SnIn4Te7 (P-3m1) | OFR2 | mean density of states in a window of roughly ±0.4 eV centred on EF: 0.332 states/eV per atom
AgRhCo4Al6 (I4/mmm) | AM05 | mean density of states in a window of roughly ±0.4 eV centred on EF: 0.442 states/eV per atom
MgCdZn2TeSe3 (Cm) | DFT-LDA | mean atomic volume: 25.6 Å³/atom
MgCd3S3Se (P3m1), under 1 GPa pressure | r2SCAN meta-GGA | unit-cell parameter a: 4.147 Å | cell parameter along the c axis: 13.51 Å | crystal density: 4.431 g/cc | mean distance to the closest neighbouring atom: 2.524 Å
Au4Zn2Al (I4/mmm) | vdW-DF-cx (remark: doubtful: it relaxed to a cell whose proportions differ from the given one's by over 8%) | mean atomic volume: 17.2 Å³/atom
GaBNSb (P3m1) | DFT (PBEsol) | bulk elastic modulus: 110 GPa
MgZn3S3Te (P3m1) | r²SCAN+D4 | orientationally averaged effective hole mass (harmonic average): 0.429 mₑ
MgB2GeN4 (I-42m) | DFT-LDA (remark: doubtful) | electron band mass: 0.69 mₑ
Mg3Hf2TiZr3Pd3 (Cmm2) | r2SCAN meta-GGA | mean density of states in a window of roughly ±0.4 eV centred on EF: 0.574 states/eV per atom | highest Γ-point phonon frequency of the simulation cell: 265.5 cm⁻¹ | mixing energy relative to MgHfZrPd and MgTiZrPd in the P4mm structure: 7.069 meV atom⁻¹
Pb2O3 (R-3) | r2SCAN meta-GGA (remark: doubtful: it relaxed to a cell whose proportions differ from the given one's by over 8%) | average electronic part of the relative permittivity: 5.363 | orientationally averaged refractive index in the long-wavelength limit: 2.316
SrMgPd2 (R-3m) | r2SCAN meta-GGA | crystal density: 5.810 g/cc | mean distance to the closest neighbouring atom: 2.781 Å | unit-cell parameter a: 4.554 Å | cell parameter along the c axis: 15.51 Å | ⟨dNN⟩ (Pd site, 7-fold coordination): 2.796 Å
In2Ga2TeS5 (Cm) | r²SCAN+rVV10 | orientationally averaged effective hole mass (harmonic average): 0.479 mₑ | mixing energy relative to InGaS3 and InGaTe3 in the Cmc21 structure: 14.43 meV atom⁻¹
Ga3Al4As7 (R3m) | DFT-LDA (remark: doubtful: it includes the strain energy of another functional's geometry) | E_f: -0.42 eV atom⁻¹
rhombohedral BaTiO3, (10-10) biaxial strain, ε = +3% | HSE06 hybrid DFT | computed direct band gap: 4.580 eV; vs lab value: unstrained BaTiO3 (P4mm): smallest direct gap 3.05 eV (298 K, optical absorption)
ZnZrRuRh (F-43m) | HSEsol (remark: without LO-TO splitting) | maximum zone-center phonon frequency (no LO-TO splitting): 202 cm⁻¹
Sc2O (P-3m1) | DFT (PBEsol) | ab-plane electron-phonon resistivity at 300 K: 49.40 μΩ cm | phonon-limited electrical resistivity ρc at 300 K: 47.27 μΩ cm | EPC constant λ: 0.501 | mean free path of electrons at 300 K: 2.885 nm
Sc2O3 (P-42_1c) | DFT (PBEsol) | static dielectric constant κ: 11.8; vs lab value: Sc2O3 (Ia-3): static permittivity 14
PbZnHg2S4 (I-42m) | DFT (PBEsol) | E_f: -0.36 eV atom⁻¹
CsNa2ScP2O8 (P-3m1) | HSE06 hybrid DFT (remark: without LO-TO splitting) | maximum zone-center phonon frequency (no LO-TO splitting): 1188 cm⁻¹
Be2Si2P3As (C2) | DFT (PBEsol) | transverse elastic wave velocity in the polycrystal: 4.777 km s⁻¹ | elastic-constant Debye temperature TD: 610.8 K
Mo2GaC (C2/m) | RPA@PBEsol (remark: doubtful: it includes the strain energy of another functional's geometry) | E_f: -0.08 eV atom⁻¹
normal spinel MgAl2O4 | r2SCAN meta-GGA | mean atomic volume: 9.4 Å³/atom; vs lab value: volume 9.45 Å³/atom (diffraction)
Cu3Rh (P6_3/mmc) | MS1 | mean atomic volume: 12.0 Å³/atom
Ta3Pb (P4/mmm) | WC | mean density of states in a window of roughly ±0.2 eV centred on EF: 0.572 states/eV per atom | mean Fermi velocity ⟨vF⟩: 3.997 10⁵ m/s
Cd2Mg2S3Se (Amm2) | DFT (PBEsol) | mean atomic volume: 24.4 Å³/atom
HfTiPdCu (P4mm) | HSE06 hybrid DFT | computed band-gap energy: 0.00 eV
MgZnO2 (P4/nmm), (001) biaxial strain, ε = -3% | r2SCAN meta-GGA | out-of-plane strain normal to (001): 3.060 %
ZrTiAg2In2 (P-4m2) | RPA@r²SCAN | mixing energy relative to ZrAgIn and TiAgIn in the F-43m structure: 11.21 meV atom⁻¹
CuAl2-type FeGe2, under 6 GPa pressure | AM05 | computed band-gap energy: 0.00 eV; vs lab value: FeGe2 (I4/mcm) at ambient pressure: band gap 0 eV (metallic, no gap)
InZrAg (P6_3/mmc) | HSE06 hybrid DFT | elastic tensor component C33: 150.4 GPa | elastic tensor component C44: 47.77 GPa | Poisson's ratio νH in the Hill approximation: 0.273 | longitudinal wave velocity of the polycrystalline aggregate: 4.538 km s⁻¹ | transverse elastic wave velocity in the polycrystal: 2.538 km s⁻¹ | elastic-constant Debye temperature TD: 307.1 K
TiNiSi (C2/m) | DFT (PBEsol) | lowest zone-center optical phonon frequency (negative if imaginary): 131.3 cm⁻¹ | EPC constant λ: 0.449 | mean free path of electrons at 300 K: 3.101 nm
ZrTa3Ge4Te4 (I4mm) | rVV10 | E_f: -0.26 eV atom⁻¹